DFT results

Q: What does SevenNet-0 (machine-learned potential) give for cubic ReO₃ (space group Pm3̄m, #221) (-3% biaxial strain parallel to (111))?
A: The strain energy is 24.60 meV per atom and the mean biaxial stress (tension positive) is -9.810 GPa.

Q: What does PBE give for hcp Cd (space group P6₃/mmc, #194)?
A: The electronic density of states near the Fermi level (within about 0.2 eV) is 0.340 states/eV per atom, the ⟨v_F⟩ is 11.39 10⁵ m/s, the unscreened plasma energy averaged over polarisation directions is 8.489 eV, the in-plane Drude plasma frequency is 8.250 eV, the free-carrier plasma energy in the c direction is 8.949 eV and the orientationally averaged ρλ figure of merit is 9.558 10⁻¹⁶ Ω m².

Task: estimate the PBEsol result for chalcopyrite NaPN2 (space group I-42d) (+1.5% biaxial strain in the (001) plane).
Answer: cell volume per atom 11 Å³ per atom
As measured, unstrained NaPN2 (I-42d) has a volume of 10.78 Å³/atom (diffraction).

Task: estimate the PBEsol+SOC result for Mo₂AsB (space group P6̄m2, #187).
Answer: electronic density of states near the Fermi level (within about 0.2 eV) 0.382 states/eV per atom and ⟨v_F⟩ 4.300 10⁵ m/s